DFT results

CrVCN [P4/mmm, No. 123] was studied in DFT-PBE (remark: doubtful), where its magnetization M equals 0.28 Bohr magnetons per atom.

Within DFT-PBEsol, In4Sb3As [P3m1, No. 156] (remark: doubtful) is found to have an average DOS within approximately ±0.2 eV of the Fermi level of 0.046 states/eV per atom.

LuPtNiSi2 [I4mm] was studied in MACE-MPA-0 (machine-learned potential), where its mean atomic volume equals 15.9 Å³/atom.

Within DFT (LDA), B1 titanium carbide is found to have a mean atomic volume of 9.7 Å³/atom. In experiments on it, the volume is 10.13 Å³/atom (diffraction).

Within AM05, Zr3Mn3Sn2 [P-6m2, No. 187] is found to have a mean atomic volume of 18.4 Å³/atom.

Within DFT (r2SCAN), HfZrTiN3 [P-3m1] (P-3m1 order with 0% unlike pairs) (remark: doubtful: it includes the strain energy of another functional's geometry) is found to have an energy relative to the P3m1 ordering of 2.974 meV atom⁻¹.

Within DFT-PBEsol, CoPtPd2Si4 [Pm, No. 6] (+1% uniaxial strain along [010]) is found to have a unit-cell edge length a of 5.422 angstrom, a lattice constant b of 3.453 angstrom, a lattice parameter c of 5.911 angstrom, a theoretical density of 8.691 g/cm³, a nearest-neighbor distance averaged over all atoms of 2.353 angstrom and a minimum first-shell coordination distance d_min of Si of 2.304 angstrom.

BaMoP2O8 [C2/m] (+1.6% biaxial strain in the (001) plane, other dimensions held) was studied in DFT-PBE, where its magnetization M equals 0.17 Bohr magnetons per atom.

Pb2ZnTe3 [I4/mmm] (at 0.5 GPa) was studied in DFT (r2SCAN), where its calculated energy gap equals 0.00 eV.

TlLuS2 [R-3m] was studied in DFT-PBEsol, where its mean atomic volume equals 24.0 Å³/atom.

Within GW (G0W0 from PBE), Ba2ZrSnO6 [P4/mmm, No. 123] is found to have a calculated smallest direct gap of 3.700 eV. When BaZr0.5Sn0.5O3 (alloy, Pm-3m) is measured, the band gap is 4.2 eV (UV-vis diffuse reflectance at room temperature).

HgZnSTe [P3m1, No. 156] (+1.5% biaxial strain in the (0001) plane, other dimensions held) was studied in DFT (r2SCAN), where its E_strain equals 4.380 meV atom⁻¹ and its average in-plane stress (tensile positive) equals 1.728 GPa.

argutite (germanium dioxide) (+0.75% uniaxial strain along [110]) was studied in DFT-PBE, where its lowest optical phonon frequency at Γ (imaginary shown as negative) equals 152.9 cm^-1.

beta-HGaO2 [Pmn21, No. 31] was studied in HSE06@PBE, where its calculated smallest direct gap equals 4.581 eV. When HGaO2 (Pnma) is measured, the band gap is 4.9 eV (nanostructure, UV-vis absorption).

Mg2PbSi [P63/mmc] was studied in DFT-PBEsol (remark: doubtful: the cell is unstable against strain in DFT), where its elastic constant C11 equals 22.61 GPa, its elastic constant C12 equals 92.11 GPa, its elastic constant C13 equals 27.44 GPa, its elastic constant C33 equals 43.94 GPa and its elastic constant C44 equals -4.52 GPa.

Within PBE+D3(BJ), MgCd2SnO4 [Amm2] (-2% uniaxial strain along [010]) is found to have a mean atomic volume of 14.8 Å³/atom.

Within DFT-PBE, MgBi2SnO6 [Cm, No. 8] is found to have a mean atomic volume of 14.5 Å³/atom.

hafnium germanate [Cmmm, No. 65] (+2% biaxial strain in the (001) plane, other dimensions held) was studied in DFT-PBE, where its hole effective mass (harmonic mean over directions) equals 1.768 m₀.

Within DFT-PBEsol, Ag3Sb [Pmm2, No. 25] is found to have an average DOS within approximately ±0.2 eV of the Fermi level of 0.282 states/eV per atom and an average Fermi velocity of 9.551 10⁵ m/s.

Cd2HgSTe2 [Imm2] (-1.6% uniaxial strain along [001]) was studied in DFT (r2SCAN), where its E_strain equals 0.609 meV atom⁻¹ and its applied uniaxial stress (σ > 0 for tension) equals -0.333 GPa.

Within hybrid DFT (HSE06), TaNb2AsO10 [Pm] (-3% uniaxial strain along [010]) is found to have a calculated smallest direct gap of 2.263 eV.

Within PBE+D3(BJ), 1T-tantalum diselenide [P-3m1, No. 164] (-3% biaxial strain in the (0001) plane) (remark: without LO-TO splitting) is found to have a highest Γ-point phonon frequency of 279 cm^-1.

W3MoSe6Te2 [Pm] (-1.6% biaxial strain in the (001) plane) was studied in PBE+D3(BJ) (remark: doubtful), where its hole effective mass (harmonic mean over directions) equals 1.244 m₀.

ZrTaC2 [R-3m, No. 166] was studied in DFT-PBEsol, where its mean atomic volume equals 11.7 Å³/atom.